Calculated properties

ZrMoC2 [P4/mmm, #123] by PET-MAD-S 1.6 (machine-learned potential) => bulk elastic modulus 253 GPa
IrCo3Si4 [R3] by rVV10 => bulk elastic modulus 216 GPa
Se [Pm-3m, #221] by GGA-PBEsol => bulk elastic modulus 82 GPa [experiment: Se (P3121): bulk modulus = 8.3 GPa (298 K)]
Ni3Si [Pm-3m] by GGA-PBE => bulk elastic modulus 213 GPa
ZrGeO4 [P21212] by SevenNet-0 (machine-learned potential) => bulk elastic modulus 184 GPa [experiment: ZrGeO4 (I41/a): bulk modulus = 238 GPa (high-pressure angle-dispersive powder X-ray diffraction)]
CsKMnH6 [F-43m, #216] by GGA-PBEsol => bulk elastic modulus 14 GPa
NbSe2F [P212121, #19] by SevenNet-l3i5 (machine-learned potential) => bulk elastic modulus 9 GPa
CsCl-type RuSi [Pm-3m, #221] by DFT-LDA => bulk elastic modulus 290 GPa
NbSiC2 [P63mc, #186] by GGA-PBEsol => bulk elastic modulus 201 GPa
Mg4TeSSe2 [Pm, #6] by MACE-MPA-0 (machine-learned potential) => bulk elastic modulus 44 GPa
MgCdZn2S4 [P3m1] by MACE-MPA-0 (machine-learned potential) => bulk elastic modulus 60 GPa
Zr3Si3N8 [P-6] by PET-OMat-S (machine-learned potential) => bulk elastic modulus 128 GPa
ordered In0.5Ga0.5As [P3m1, #156] by PET-OMat-S (machine-learned potential) => bulk elastic modulus 49 GPa
VCo2 [P-3m1, #164] by PET-OMat-S (machine-learned potential) => bulk elastic modulus 178 GPa
PbGeF8 [C2/m] by PBE+D3(BJ) => bulk elastic modulus 34 GPa
ordered GaSe0.625S0.375 [P3m1, #156] by MACE-MPA-0+D3(BJ) (machine-learned potential) => bulk elastic modulus 38 GPa